{"formula": "Br5ClCs2Sn", "sg": "I4mm", "xc": "DFT (LDA)", "atomic volume [Å3/atom]": 31.7}
{"formula": "BeO2Zn", "sg": "I-42d", "xc": "SevenNet-0 (machine-learned potential)", "atomic volume [Å3/atom]": 9.3}
{"formula": "tetragonal Ba122", "experiment": "volume 20.43 Å³/atom (293 K, diffraction)", "xc": "r²SCAN+rVV10", "atomic volume [Å3/atom]": 19.2}
{"formula": "Sb2SeTe2", "sg": "R3m", "experiment": "Sb2SeTe2 (R-3m): volume 30.32 Å³/atom (302 K, diffraction)", "xc": "PBE+D3(BJ)", "atomic volume [Å3/atom]": 29.5}
{"formula": "Pt2S2Se6SnTi", "sg": "Cm", "xc": "rev-vdW-DF2", "atomic volume [Å3/atom]": 22.5}
{"formula": "fcc aluminum", "experiment": "volume 16.41 Å³/atom (diffraction)", "xc": "EAM (force field)", "atomic volume [Å3/atom]": 16.6}
{"formula": "CSiTi2", "sg": "Imm2", "xc": "PET-OMAD-S (machine-learned potential)", "atomic volume [Å3/atom]": 12.0}
{"formula": "NbO4Ru", "sg": "Cmmm", "xc": "DFT-PBEsol", "atomic volume [Å3/atom]": 11.0}
{"formula": "Ta10NbV", "sg": "C2/m", "xc": "DFT-PBEsol", "atomic volume [Å3/atom]": 17.3}
{"formula": "zinc-blende aluminum antimonide", "experiment": "volume 28.86 Å³/atom (diffraction)", "xc": "PBE+D3(BJ)", "atomic volume [Å3/atom]": 29.2}
{"formula": "S7SeSn4", "sg": "P3m1", "xc": "MACE-MPA-0+D3(BJ) (machine-learned potential)", "atomic volume [Å3/atom]": 22.6}
{"formula": "Sr4Sn2BiSbP4", "sg": "I4mm", "xc": "DFT-PBE", "atomic volume [Å3/atom]": 29.5}
{"formula": "Ca3CdCl12Rb4", "sg": "Im-3m", "xc": "DFT (LDA)", "atomic volume [Å3/atom]": 27.9}
{"formula": "Na2ZrSe3", "sg": "P-1", "experiment": "Na2ZrSe3 (C2/m): volume 23.81 Å³/atom (diffraction)", "xc": "MACE-MPA-0 (machine-learned potential)", "atomic volume [Å3/atom]": 25.0}
{"formula": "alpha-SnS", "sg": "Pnma", "experiment": "volume 24.54 Å³/atom (diffraction)", "xc": "DFT-PBE", "atomic volume [Å3/atom]": 25.6}
{"formula": "2H-GeSi", "xc": "DFT-r2SCAN", "atomic volume [Å3/atom]": 21.3}
{"formula": "Na2WO4", "sg": "Fd-3m", "experiment": "volume 13.59 Å³/atom (298 K, diffraction)", "xc": "DFT-r2SCAN", "atomic volume [Å3/atom]": 13.4}
{"formula": "Cd3Se4Zn", "sg": "P-43m", "xc": "PBE+D3(BJ)", "atomic volume [Å3/atom]": 26.7}
{"formula": "InAlAsSb", "sg": "Pm", "xc": "revPBE+D3(BJ)", "atomic volume [Å3/atom]": 28.6}
{"formula": "CsCl-type CsBr", "sg": "Pm-3m", "xc": "DFT-PBEsol", "atomic volume [Å3/atom]": 38.3}
{"formula": "Ge2SSe", "sg": "Pmc2_1", "xc": "rev-vdW-DF2", "atomic volume [Å3/atom]": 22.2}
{"formula": "TiZrGeSi3", "sg": "C222", "xc": "DFT-PBEsol", "atomic volume [Å3/atom]": 15.5}
{"formula": "TiMoP2", "sg": "Imm2", "xc": "DFT-PBE", "atomic volume [Å3/atom]": 14.8}
{"formula": "Mg2O3Zn", "sg": "Immm", "xc": "PET-OMAD-S (machine-learned potential)", "atomic volume [Å3/atom]": 9.5}
{"formula": "GaSe", "sg": "P63/mmc", "experiment": "GaSe (P-6m2): volume 24.14 Å³/atom (diffraction)", "xc": "PET-MAD-S 1.6 (machine-learned potential)", "atomic volume [Å3/atom]": 20.7}
{"formula": "Al2PSb", "sg": "P3m1", "xc": "DFT-PBEsol", "atomic volume [Å3/atom]": 24.6}
{"formula": "Ga3In3S2Se4", "sg": "Cm", "xc": "r²SCAN+D3(BJ)", "atomic volume [Å3/atom]": 26.1}
{"formula": "zinc-blende magnesium selenide", "sg": "F-43m", "xc": "MACE-MPA-0 (machine-learned potential)", "atomic volume [Å3/atom]": 27.1}
{"formula": "CdFe3O4", "sg": "Fmmm", "xc": "DFT-PBE", "remark": "not the ground state", "atomic volume [Å3/atom]": 12.5}
{"formula": "Bi3SbSeTe5", "sg": "Pm", "xc": "PET-OMat-S+D3(BJ) (machine-learned potential)", "atomic volume [Å3/atom]": 32.4}
{"formula": "skippenite (Bi2Se2Te)", "sg": "R-3m", "experiment": "volume 29.43 Å³/atom (diffraction)", "xc": "DFT (LDA)", "atomic volume [Å3/atom]": 28.8}
{"formula": "AlGaIn2O6", "sg": "R3", "xc": "SevenNet-l3i5 (machine-learned potential)", "atomic volume [Å3/atom]": 11.0}